Simulation summary

Formula  Symmetry  System  Method  Remark  Mean atomic volume [Å³ per atom]  measured
layered LiTiO2  R-3m  -  DFT-PBEsol  -  9  -
bct Sn  I4/mmm  -  DFT-PBEsol  -  26  volume = 29.51 Å³/atom (diffraction)
HfTa2O6  P-3m1, #164  -  MACE-MPA-0 (machine-learned potential)  doubtful: it relaxed to a cell whose proportions differ from the given one's by over 8%  11  -
TiAl  C2/m, #12  -  EAM (force field)  doubtful: it relaxed to a cell whose proportions differ from the given one's by over 8%  18  -
K2AuGaCl6  Fm-3m, #225  -  DFT-PBEsol  -  25  -
Ta2Al3C4  P6_3/mmc, #194  -  DFT-PBE  -  11  -
AgCu4  C2/m, #12  -  DFT-r2SCAN  -  13  -
KNbO3  Pm-3m, #221  +2% biaxial strain in the (001) plane  DFT-PBE  -  13  unstrained KNbO3 (P4mm): volume = 12.98 Å³/atom (diffraction)
CdI2-type HfSe2  -  -  PET-OMAD-S+D3(BJ) (machine-learned potential)  -  23  -
W2MoO9  P-3m1, #164  -  DFT-PBEsol  -  14  -
PtPdNi2Ge4  Pm, #6  -  MACE-MPA-0 (machine-learned potential)  -  15  -
zincite (ZnO)  -  +0.5% uniaxial strain along [11-20]  Tersoff (force field)  -  12  unstrained ZnO (P63mc): volume = 11.80 Å³/atom (diffraction)
CuCo2BiO4  C2/m  -  DFT-PBEsol  -  11  -
Ga2AlP3  Cm  -  SevenNet-0 (machine-learned potential)  -  21  -
Zr2PdNi  P4/mmm, #123  -  DFT-PBE  -  18  -
AgCuCl2  P3m1  +1.2% biaxial strain in the (0001) plane  DFT (LDA)  -  20  -
ordered ZrSe0.5Te1.5  P3m1, #156  -  optB88-vdW  -  31  -
Fe4Co3Pt  Cmmm  -  EAM (force field)  -  11  -
clinopyroxene NaCrGe2O6  -  -  PBE+U  -  12  volume = 11.41 Å³/atom (295 K, diffraction)
CaZn2Ga2  P4/nmm, #129  -  AM05  -  18  -
CuSn2SbF8  P4mm, #99  -  DFT (LDA)  -  14  -
Mg2TiSn3O10  Cm, #8  +2.25% biaxial strain in the (001) plane  MACE-MPA-0 (machine-learned potential)  -  13  -
tetragonal AgGaS2  -  at 1 GPa  BLYP  -  23  AgGaS2 (I-42d) at ambient pressure: volume = 21.15 Å³/atom (diffraction)
HfGeO4  I4_1/a, #88  at 20 GPa  DFT-r2SCAN  -  10  HfGeO4 (I41/a) at ambient pressure: volume = 10.34 Å³/atom (diffraction)
cubic perovskite PbGeO3  -  -  DFT-PBE  -  12  PbGeO3 (R-3): volume = 17.08 Å³/atom (293 K, diffraction)
Ba2Pd7Hg3O14  C2/m  +2.4% uniaxial strain along [001]  DFT-PBE  -  15  unstrained Ba2Pd7Hg3O14 (C2/m): volume = 13.79 Å³/atom (diffraction)
MgZn2O3  P3m1, #156  +1.5% biaxial strain in the (10-10) plane  DFT-PBEsol  -  12  -
FeSe  P6_3/mmc, #194  -  rev-vdW-DF2  -  15  volume = 17.02 Å³/atom (diffraction)
ordered TiS1.25Se0.75  P3m1, #156  P3m1 order with 30% unlike pairs  PBE+D3(BJ)  -  19  -
ordered Cd0.5Zn0.5Se  P3m1, #156  +0.5% biaxial strain in the (0001) plane  Stillinger-Weber (force field)  -  25  -
alpha-MnS  -  -  DFT-r2SCAN  not the ground state  18  volume = 17.82 Å³/atom (diffraction)
ordered Zr0.25Hf0.75Si  Pm, #6  +1.2% biaxial strain in the (001) plane  PET-OMat-S (machine-learned potential)  -  18  -